Simulation summary

According to r²SCAN, the Er$_{2}$RuIr (212) surface (P4/mmm) has a surface energy σ of 1.94 J/m2.
At the a dielectric-dependent hybrid+SOC level, the β-Al$_{x}$In$_{1-x}$GaO$_{3}$ (x = 0.75)–β-(Al$_{x}$Ga$_{1-x}$)$_{2}$O$_{3}$ (x = 0.75) heterointerface, pseudomorphic on β-AlGaO$_{3}$($\bar{2}$01) shows a conduction band offset E$_{c}$(second layer) − E$_{c}$(first layer) of 0.784 eV, a computed energy gap of the first layer of 5.64 eV and a computed energy gap of the second layer of 6.93 eV.
According to r2SCAN+rVV10, an In(101)/hexagonal BN(0001) stack has a minimum atom–atom distance between film and substrate of 3.72 Å and an interface dipole (ID) of 0.468 eV.
At the r2SCAN+rVV10 with HSE06 band edges level, a Co$_{2}$FeAl(100)/CuAlTe$_{2}$(001) stack (remark: this method failed a lab check: a barrier's change between two metals on one substrate) shows an E$_{c}$ − E$_{F}$ at the interface of 1.68 eV and an E$_{F}$ − E$_{v}$ at the interface of 0.433 eV.
At the r2SCAN+rVV10 level, Fm-3m Th(111) on P63mc AlN(0001)B, fit 2 (remark: this method failed a lab check: work of separation) shows an ideal work of separation of 3.20 J/m2.
At the HSE06+SOC level, the GaSb–In$_{x}$Al$_{1-x}$As (x = 0.0625) heterointerface, pseudomorphic on In$_{0.5625}$Ga$_{0.4375}$As(001) shows a conduction band offset E$_{c}$(second layer) − E$_{c}$(first layer) of -0.245 eV, a valence band offset E$_{v}$(first layer) − E$_{v}$(second layer) of 1.23 eV, a computed energy gap of the first layer of 0.655 eV and a computed energy gap of the second layer of 1.64 eV.
According to r2SCAN+rVV10 with HSE06 band edges, cubic CdSe(110)/AlInAs$_{2}$(100) [zincblende (110)] has a valence band offset E$_{v}$(film) − E$_{v}$(substrate) of -0.804 eV and a conduction band offset E$_{c}$(film) − E$_{c}$(substrate) of -0.812 eV.
According to HSE, TeO3 (R32) has a computed band gap E$_{g}$ of 2.35 eV. Experiment gives TeO3 (R-3c) a band gap of 3.1 eV (reanalysis of a published diffuse reflectance spectrum).
According to r2SCAN+rVV10, an InP(110)/CdSnP$_{2}$(110) stack has an ideal work of separation of 1.64 J/m2, a minimum atom–atom distance between film and substrate of 2.52 Å and an interface dipole (ID) of -0.0417 eV.
At the r2SCAN+rVV10 with HSE06 band edges level, an Ag(111)/cubic ZnS(111)B stack, lattice match 2 (remark: this method failed a lab check: a barrier's change between two metals on one substrate) shows an E$_{c}$ − E$_{F}$ at the interface of 2.02 eV and an E$_{F}$ − E$_{v}$ at the interface of 1.39 eV. In experiments on Ag on ZnS, the Schottky barrier for electrons is 1.65 eV (300 K).
At the r2SCAN+rVV10 level, a Ba$_{2}$Nb$_{5}$O$_{9}$(001)/Cs$_{2}$O(0001) stack (remark: this method failed a lab check: work of separation) shows an ideal work of separation of 0.452 J/m2.
According to r2SCAN+rVV10 with HSE06 band edges, RbLuSe$_{2}$(0001)/BaSnO$_{3}$(100) has a valence band offset E$_{v}$(film) − E$_{v}$(substrate) of 2.48 eV and a conduction band offset E$_{c}$(film) − E$_{c}$(substrate) of 2.55 eV.